Simulation summary

crystal, symmetry, case, functional, remark, result, measured
cubic Ge3N4, I-43d, "V_N (q = 0) center, 28 atoms/cell", PBE+D3, -, total spin moment per cell 0.919 μ_B; max. atomic spin moment ms 0.149 μ_B, -
gamma-GaSe, -, -, r2SCAN+D4, -, effective mass of electrons 0.14 mₑ, "GaSe (hexagonal, P63/mmc): electron mass = 1.6 m_e (along c)"
In2AlGaO6, R3, -, DFT (PBEsol), -, static dielectric constant 14, -
TiSSe, -, 2D form, hybrid DFT (HSE06), -, E_vac − EF 5.3 eV, -
hexagonal MoN, P6_3/mmc, "(10-10)-oriented surface, d_slab = 12.3 Å", DFT (PBEsol), -, surface energy σ 2.3 J/m^2, -
tetragonal KNa2SbS4, I-42m, -, DFT (PBEsol), -, calculated smallest direct gap 1.928 eV, -
tetragonal ThBi2, P4/nmm, "(100)-oriented surface, d_slab = 9.0 Å", DFT (r2SCAN), doubtful, electronic density of states near the Fermi level (within about 0.2 eV) 0.543 states/eV per atom, -
hexagonal Na2MgSn, P6_3/mmc, "(10-10)-oriented surface, d_slab = 4.3 Å", DFT (PBEsol), -, electron affinity (EA) 2.6 eV, -
MnP-type PtGe, Pnma, "(100) surface, 11.5 Å film", DFT (PBE), -, calculated band-gap energy 0.0 eV, "bulk PtGe (Pnma): band gap = 0 eV (a metal, no gap)"
rhombohedral NbMo, R-3m, -, DFT (PBEsol), -, V/N 16 Å³ per atom, -
tetragonal ZrO2, P4_2/nmc, -, optB88-vdW, -, effective mass of electrons 0.79 mₑ, -
hexagonal TaW2N3, P-62m, "(10-10)-oriented surface, d_slab = 8.6 Å", DFT (PBE), doubtful, electronic density of states near the Fermi level (within about 0.2 eV) 0.402 states/eV per atom, -
rhombohedral SnSb2Te4, R-3m, "V_Sn (q = 0) center, 28-atom cell, μi = μi(pure element)", rev-vdW-DF2, -, ΔEf 1.1 eV, -
In3GaP2As2, Cm, "(010) surface, 8.3 Å film", HSE06@PBE, -, ionisation energy 5.5 eV, -
monoclinic ordered Zr2AlSb0.5P0.5, Pm, -, DFT (PBEsol), -, calculated band-gap energy 0.0 eV, -
Mg2Zn2Si4P3N5, P1, -, hybrid DFT (HSE06), -, calculated band-gap energy 2.7 eV, -
tetragonal CuSnO2, P4mm, "2D form, number of layers: 2", PBE+D3, -, cleaving energy 0.5 J/m^2, -
orthorhombic Cs2Pd3Se4, Fmmm, -, mBJ, -, calculated band-gap energy 1.5 eV, -
face-centered cubic Pt, -, -, rev-vdW-DF2, -, electronic density of states near the Fermi level (within about 0.4 eV) 1.430 states/eV per atom, -
tetragonal Li2GaPTe, P4/mmm, "(110)-oriented surface, d_slab = 7.7 Å", DFT (PBE), -, average nearest-neighbor distance 2.550 angstrom; separation of the film's two opposite outermost atomic planes 5.613 angstrom; minimum interatomic distance 2.377 angstrom, -
InP, -, "(110)-oriented slab, ≈8 Å thick, P → N substitution at the outermost P sites", PBE+D3, -, ionisation energy 4.8 eV, -
YScInN3, Imm2, "(010) surface, 7.1 Å film", r2SCAN+D3(BJ)-ATM, -, ionisation energy 3.9 eV, -
2H-WTe2, -, "2D form, 1L", rVV10, -, cleaving energy 0.5 J/m^2, -
tetragonal LaCo2C2, I4/mmm, "V_La (q = 0) center, 25-atom cell, μi = μi(pure element)", DFT (PBE), doubtful: it includes the strain energy of another functional's geometry, ΔEf 1.3 eV, -